At the DFT-PBEsol level, CsRb$_3$P$_2$I$_{10}$ (Pmm2, #25) shows a hole conductivity effective mass (directional harmonic mean) of 1.454 m₀.
According to PET-OMAD-S (machine-learned potential), AgCuHgGeTe$_4$ (I$\bar{4}$, #82) (-0.8% uniaxial strain parallel to [110]) has a total energy per atom referenced to zero strain of 0.250 meV per atom and an axial stress under uniaxial loading (tensile positive) of -0.333 GPa.
At the AM05 level, MgZnSn2Sb4 (I-4) (remark: doubtful: it includes the strain energy of another functional's geometry) shows an E$_f$ of -0.06 eV per atom.
At the PET-MAD-S 1.6 (machine-learned potential) level, GeSe (Pm$\bar{3}$m, #221) shows a volume of 21.0 Å³ per atom. As measured, GeSe (Pnma) has a volume of 22.57 Å³/atom (diffraction).
According to DFT-PBEsol, PbGe$_2$Si$_3$N$_8$ (Pm, #6) (remark: doubtful) has a hole conductivity effective mass (directional harmonic mean) of 1.922 m₀.
According to hybrid DFT (HSE06), La7YO12 (Pm) (-1.6% biaxial strain in the (001) plane) has a theoretical minimum direct band gap of 4.028 eV, a total energy per atom referenced to zero strain of 5.746 meV per atom and a direction-averaged in-plane stress σ$_{ip}$ (positive for tension) of -3.606 GPa.
At the r2SCAN+D3(BJ) level, C$_{18}$H$_{10}$Cl$_2$O$_2$S$_2$ (P$\bar{1}$, #2) (+1.5% uniaxial strain parallel to [100]) (remark: doubtful) shows a hole conductivity effective mass (directional harmonic mean) of 4.601 m₀.
According to mBJ, calcium gallium oxide (Ca$_2$Ga$_2$O$_5$) (Ima2, #46) has a theoretical electronic band gap of 4.41 eV.